TiMgF₆ (Fm3̄m) by SCAN (remark: doubtful: it includes the strain energy of another functional's geometry) => formation energy from the elements -3.7 eV per atom
Ni₇Mo₂ (C2/m) by DFT (PBEsol) (remark: doubtful: it relaxed to a cell whose proportions differ from the given one's by over 8%) => formation energy from the elements 0.0 eV per atom
AlB₄N₅ (I4̄) by DFT (PBEsol) => formation energy from the elements -1.2 eV per atom
La₃Se₄ (R3̄m) by r2SCAN+rVV10 => formation energy from the elements -2.2 eV per atom [measured: La3Se4 (I-43d): formation enthalpy = -1340 kJ/mol, or -1.984 eV/atom (298 K)]
Sc₂Sb₂Se₃Te₃ (Imm2) by PET-MAD-S 1.6 (machine-learned potential) => formation energy from the elements -0.7 eV per atom
NiFe₂B₃ (R32) by DFT (PBEsol) => formation energy from the elements -0.1 eV per atom
NbSr₂O₄ (I4/mmm) by r2SCAN meta-GGA => formation energy from the elements -3.0 eV per atom
Ir₂FeNb₃Ti₆ (Cmmm) by PET-OMat-S (machine-learned potential) => formation energy from the elements -0.4 eV per atom
Pd₂WSe₆ (C2/m) by optB88-vdW (remark: doubtful: it includes the strain energy of another functional's geometry) => formation energy from the elements -0.2 eV per atom
VPbO₃ (P2₁/m), spins ferromagnetic by DFT (PBEsol) => formation energy from the elements -1.9 eV per atom
MnTa₂S₂Se₄ (P3m1) by r2SCAN+rVV10 => formation energy from the elements -0.8 eV per atom
C40 TaSi2 (P6422) by MS0 => formation energy from the elements -0.3 eV per atom [measured: formation enthalpy = -27.9 kcal/mol (298 K)]
Mg2HgS2Te (Cmc21) by DFT (PBEsol) => formation energy from the elements -0.9 eV per atom
Y2Pt2In (P4/mbm) by DFT (PBEsol) => formation energy from the elements -1.1 eV per atom
Sr2UCdO6 (Fm-3m) by r2SCAN meta-GGA => formation energy from the elements -2.8 eV per atom
SnGa₂MgN₄ (Pmm2) by RPA@r2SCAN => formation energy from the elements -0.5 eV per atom
In₂Ni₂Sr (C2/m) by PET-OMat-S (machine-learned potential) => formation energy from the elements -0.3 eV per atom
Hg₂Ge₂As₃P (C2) by MACE-MPA-0 (machine-learned potential) => formation energy from the elements 0.1 eV per atom
MoTiW₂Se₈ (P3m1) by r2SCAN meta-GGA (remark: doubtful: it includes the strain energy of another functional's geometry) => formation energy from the elements -0.8 eV per atom
TiSrSb₂O₈ (C2/c) by r2SCAN meta-GGA => formation energy from the elements -2.2 eV per atom
MoBaPO₆ (P312) by HSE06 hybrid DFT (remark: doubtful: it includes the strain energy of another functional's geometry) => formation energy from the elements -2.4 eV per atom
InAl2B2As5 (P1), P1 order with 50% unlike pairs by MS-PBEl (remark: doubtful: it includes the strain energy of another functional's geometry) => formation energy from the elements -0.1 eV per atom
Cu₂RbCsSSe (Amm2) by LAK (remark: doubtful: it includes the strain energy of another functional's geometry) => formation energy from the elements -0.9 eV per atom
Pt₂Ca₃Sr₂ (C2/m) by PET-OMat-S (machine-learned potential) => formation energy from the elements -0.6 eV per atom